Calculated properties

compound & symmetry & system & observed & theory & remark & result \\
\hline
NaClF6 & R-3 & - & - & hybrid DFT (HSE06) & doubtful: two programs disagree under PBEsol & a-axis lattice constant 7.550 Å \\
Y2CuZn4Ga3 & P-4m2, no. 115 & (100) in-plane biaxial strain of -1% & - & DFT-PBEsol & - & calculated E_g 0.00 eV \\
W3VSe3Te5 & P3m1 & - & - & rev-vdW-DF2 & - & electronic DOS in a window of about ±0.4 eV centered on the Fermi energy 0.214 states/eV per atom; electron spin polarization in an energy window around E_F -17.04 %; maximum spin magnetic moment on a single atom 0.823 μ_B \\
YPt2Ge2 & P4/nmm, no. 129 & under 9 GPa & - & CHGNet 0.3.0 (machine-learned potential) & without LO-TO splitting & highest-frequency Γ mode without LO–TO splitting 234 cm-1 \\
C2H4N2Se2 & P21/c & at 2 GPa & - & HSE06+D3 & - & calculated smallest valence-to-conduction band gap at the same k-point 2.658 eV; orientationally averaged effective hole mass (harmonic average) 1.925 mₑ \\
Ca2Pt2Hg & Immm & on the lattice of Ca2Pt2Zn & - & PET-OMat-S (machine-learned potential) & - & shear modulus (VRH average) 26.03 GPa; aggregate Young's modulus Y (VRH) 72.20 GPa; Poisson's ratio (Voigt–Reuss–Hill average) 0.387; isotropic aggregate V_P 3.685 km/s; isotropic aggregate V_S 1.583 km/s; Debye temperature Θ_D from the average sound velocity 191.7 K \\
MgZn2O3 & P-3m1, no. 164 & - & MgZn2O3 (alloy, P63mc): band gap 3.99 eV (film, optical transmission) & PBEsol+U & - & calculated E_g 2.31 eV \\
RhCo3Al4 & P4/mmm, no. 123 & under uniaxial strain of +0.75% in the [001] direction & - & SOGGA & - & volume 11.7 A^3/atom \\
Mg2GeSiO6 & Cc & +2.4% uniaxial strain along [001] & - & DFT (r2SCAN) & - & volume 10.7 A^3/atom \\
Ba2Sr2Se3Te & Pmmm & +1% biaxial strain in the (001) plane & - & sX-LDA & - & calculated E_g 2.25 eV \\
K2CdSiTe4 & I-42m & I-42m order with 33% unlike pairs & - & sX-LDA & doubtful: it includes the strain energy of another functional's geometry & energy relative to the I-42m ordering with 100% unlike pairs 77.83 meV atom⁻¹ \\
InAg2SnBi & C2/m, no. 12 & - & - & DFT (r2SCAN) & - & mean first-shell distance ⟨R⟩ for the Ag site 2.951 Å \\
NbRu2Li & Fm-3m, no. 225 & - & - & hybrid DFT (HSE06) & - & E_f -0.21 eV/atom \\
CaPdGa4 & Cmcm, no. 63 & - & - & PET-OMat-S (machine-learned potential) & - & bulk modulus B_0 64 GPa \\
LaScRu2O6 & R3, no. 146 & - & - & PBEsol+DMFT & - & largest long-lived d-shell local moment in the paramagnetic state 0.761 μ_B; largest equal-time local magnetic moment of any d shell 1.446 μ_B; effective mass enhancement 2.363 \\
CsNa2SbSe4 & I-42m, no. 121 & under uniaxial strain of +1.6% in the [100] direction & - & hybrid DFT (HSE06) & - & c 9.254 Å; calculated density 3.705 g/cc; ⟨d_NN⟩ 2.748 Å; smallest first-neighbour distance of selenium 2.479 Å; maximum first-shell Se–neighbour separation r_max 2.479 Å; mean lateral strain ε_lat -0.529 % \\
CaLu3Se4 & Cmmm, no. 65 & - & - & SevenNet-0 (machine-learned potential) & - & E_f -1.70 eV/atom \\
SrMnSn & P4/nmm, no. 129 & - & - & GAM & - & maximum spin magnetic moment on a single atom 4.155 μ_B \\
AuAlSe2 & R-3m & - & - & vdW-DF2 & - & bulk modulus B_0 50 GPa \\
InGa4P4Sb & Imm2, no. 44 & (001) in-plane biaxial strain of -2% & - & DFT (r2SCAN) & - & E(ε) − E(0) 7.341 meV atom⁻¹; mean in-plane stress (negative in compression) -2.625 GPa \\
Cs2YScSe4 & P-3m1, no. 164 & (11-20) in-plane biaxial strain of +2.4% & - & DFT-PBEsol & - & E(ε) − E(0) 8.252 meV atom⁻¹; mean in-plane stress (negative in compression) 1.855 GPa \\
Na2ZnMnCl6 & R3, no. 146 & - & - & DFT (r2SCAN) & doubtful & conduction-band effective mass 1.11 mₑ \\
CsKCu2C4 & P4/mmm, no. 123 & in the KRbCu2C4 lattice & - & DFT (r2SCAN) & - & median optical transition energy E_med 4.449 eV \\
COSe & R3m, no. 160 & - & - & HSE06+D3 & - & volume 25.6 A^3/atom \\
Li2CdSiSe4 & Pmn21, no. 31 & - & - & DFT (r2SCAN) & doubtful & orientationally averaged effective hole mass (harmonic average) 1.373 mₑ \\
Ge3Si2C & Cm, no. 8 & under 6 GPa & - & DFT (r2SCAN) & - & volume 16.7 A^3/atom \\
SeF6 & Im-3m, no. 229 & under 6 GPa & - & DFT (r2SCAN) & doubtful & orientationally averaged effective hole mass (harmonic average) 4.689 mₑ \\
Cd3Se2Te & P2/m & - & - & PET-OMAD-S (machine-learned potential) & - & volume 24.0 A^3/atom \\
Zr3TiO8 & P-43m & at 2.5 GPa & - & DD-r²SCANH & - & calculated E_g 5.61 eV \\
Ni3Fe4 & I4/mmm, no. 139 & - & - & DFT-PBEsol & - & net magnetization 1.76 μB/atom \\
FePdSe4 & R-3, no. 148 & - & - & PET-OMat-S (machine-learned potential) & - & bulk modulus B_0 97 GPa \\
CuGeO3 & P21/c, no. 14 & (001) in-plane biaxial strain of -1.5% & unstrained CuGeO3 (orthorhombic chain germanate, Pmma): band gap 3.5 eV (optical absorption) & PBEsol+DMFT & - & calculated E_g 3.08 eV \\